Calculated properties

DFT (PBE) predicts that Cd4SeTe3 [P3m1] (biaxially strained by +2% in the (0001) plane) (remark: without LO-TO splitting) has an ω_max(Γ) of 170 cm^-1. DFT (r2SCAN) predicts that GaIn2P3 [I-4m2] (biaxially strained by -3% in the (001) plane) (remark: without LO-TO splitting) has an ω_max(Γ) of 367 cm^-1. DFT (PBEsol) predicts that CdS4Zn3 [Pm] (biaxially strained by -2.4% in the (100) plane) (remark: without LO-TO splitting) has an ω_max(Γ) of 354 cm^-1. GFN1-xTB (tight binding) gives wurtzite GaN [P63mc] (+3% biaxial strain in the (11-20) plane) (remark: without LO-TO splitting) an ω_max(Γ) of 424 cm^-1. Measurements on unstrained GaN (P63mc) find a highest zone-centre phonon of 692 cm⁻¹ (300 K, inelastic x-ray scattering). SevenNet-0 (machine-learned potential) predicts that Cr4FeMnS8 [F-43m] (remark: not the ground state; without LO-TO splitting) has an ω_max(Γ) of 333 cm^-1. SevenNet-l3i5 (machine-learned potential) gives AlN3ScY [Imm2] (remark: without LO-TO splitting) an ω_max(Γ) of 627 cm^-1. SevenNet-l3i5 (machine-learned potential) predicts that CuZnO2 [P-4m2] (remark: without LO-TO splitting) has an ω_max(Γ) of 439 cm^-1. PET-OMAD-S (machine-learned potential) predicts that hexagonal close-packed titanium (remark: without LO-TO splitting) has an ω_max(Γ) of 225 cm^-1. GFN1-xTB (tight binding) predicts that rock-salt titanium nitride [Fm-3m] (biaxially strained by -4.5% in the (001) plane) (remark: without LO-TO splitting) has an ω_max(Γ) of 415 cm^-1. PBE+D3(BJ) predicts that BiIn2Sb [P4mm] (remark: without LO-TO splitting) has an ω_max(Γ) of 133 cm^-1. DFT (LDA) gives sodium nitrate [R32] (remark: without LO-TO splitting) an ω_max(Γ) of 1387 cm^-1. Experiment gives NaNO3 (R-3c) a highest zone-centre phonon of 1384 cm⁻¹ (powder, film, micro-Raman). DFT (PBE) gives tetragonal silver indium sulfide (remark: without LO-TO splitting) an ω_max(Γ) of 300 cm^-1. DFT (PBEsol) predicts that barium titanate [Amm2] (remark: without LO-TO splitting) has an ω_max(Γ) of 521 cm^-1. When it is measured, the highest zone-centre phonon is 532 cm⁻¹ (Raman scattering). DFT (r2SCAN) gives an ultrathin sheet of gallium telluride (remark: without LO-TO splitting) an ω_max(Γ) of 290 cm^-1. DFT (LDA) predicts that La2O3 [P-3m1] (+1.2% biaxial strain in the (10-10) plane) (remark: without LO-TO splitting) has an ω_max(Γ) of 445 cm^-1. As measured, unstrained La2O3 (P-3m1) has a highest zone-centre phonon of 408 cm⁻¹ (single crystal, Raman spectroscopy). PET-OMAD-S (machine-learned potential) gives GeSi [P3m1] (+2% axial strain in the [0001] direction) (remark: without LO-TO splitting) an ω_max(Γ) of 470 cm^-1. When Si0.5Ge0.5 (diamond-type random alloy, Fd-3m) is measured, the highest zone-centre phonon is 490 cm⁻¹ (film, 300 K, Raman scattering). MACE-MPA-0 (machine-learned potential) gives Au2La3LiO6 [C2/m] (remark: without LO-TO splitting) an ω_max(Γ) of 597 cm^-1. DFT (PBEsol) predicts that KAg2PS4 [I-42m] (+2% biaxial strain in the (100) plane) (remark: without LO-TO splitting) has an ω_max(Γ) of 512 cm^-1. DFT (PBE) predicts that CdGa4MgO8 [F-43m] (biaxially strained by +2% in the (001) plane) (remark: without LO-TO splitting) has an ω_max(Γ) of 694 cm^-1. PET-OMat-S (machine-learned potential) predicts that Al2Ga2N3P [Pm] (remark: without LO-TO splitting) has an ω_max(Γ) of 718 cm^-1. PET-MAD-S 1.6 (machine-learned potential) predicts that AlGa2P2Sb [Imm2] (remark: without LO-TO splitting) has an ω_max(Γ) of 407 cm^-1. MACE-MPA-0 (machine-learned potential) gives LaO6Pb2Ta [P4/mmm] (remark: without LO-TO splitting) an ω_max(Γ) of 796 cm^-1. PET-OMat-S (machine-learned potential) gives NiRuSi4 [R-3m] (remark: without LO-TO splitting) an ω_max(Γ) of 344 cm^-1. PET-OMat-S (machine-learned potential) gives ZrMoN2 [P-6] (remark: without LO-TO splitting) an ω_max(Γ) of 647 cm^-1. PET-OMat-S (machine-learned potential) gives As4Hf3 [I-43d] (remark: without LO-TO splitting) an ω_max(Γ) of 198 cm^-1. DFT (PBEsol) predicts that wurtzite cadmium sulfide [P63mc] (biaxially strained by +1% in the (0001) plane) (remark: without LO-TO splitting) has an ω_max(Γ) of 292 cm^-1. When CdS (F-43m) is measured, the highest zone-centre phonon is 246 cm⁻¹ (film, 4.1 nm, 100 K, in situ resonant Raman). SevenNet-0 (machine-learned potential) predicts that FeMn2Pt9 [P4/mmm] (remark: without LO-TO splitting) has an ω_max(Γ) of 180 cm^-1. DFT (LDA) predicts that α-platinum dioxide [P-3m1] (remark: without LO-TO splitting) has an ω_max(Γ) of 579 cm^-1. Experimentally, it has a highest zone-centre phonon of 560 cm⁻¹ (α, Eg, highest of Raman-active modes only, Raman scattering). rigid-ion Morse (force field) predicts that GeO8SiSn2 [I-4] (remark: without LO-TO splitting) has an ω_max(Γ) of 884 cm^-1. Stillinger-Weber (force field) gives HgZn3Se2Te2 [Pmm2] (+1.5% uniaxial strain along [100], other dimensions held) (remark: without LO-TO splitting) an ω_max(Γ) of 303 cm^-1. PET-OMAD-S (machine-learned potential) predicts that Au2Sr [P6/mmm] (remark: without LO-TO splitting) has an ω_max(Γ) of 129 cm^-1. PW91 predicts that zinc germanium nitride [R3m] (+1.6% biaxial (0001) strain at constant perpendicular cell length) (remark: without LO-TO splitting) has an ω_max(Γ) of 705 cm^-1. When unstrained ZnGeN2 (Pna21) is measured, the highest zone-centre phonon is 785.9 cm⁻¹ (single crystal, polarized micro-Raman).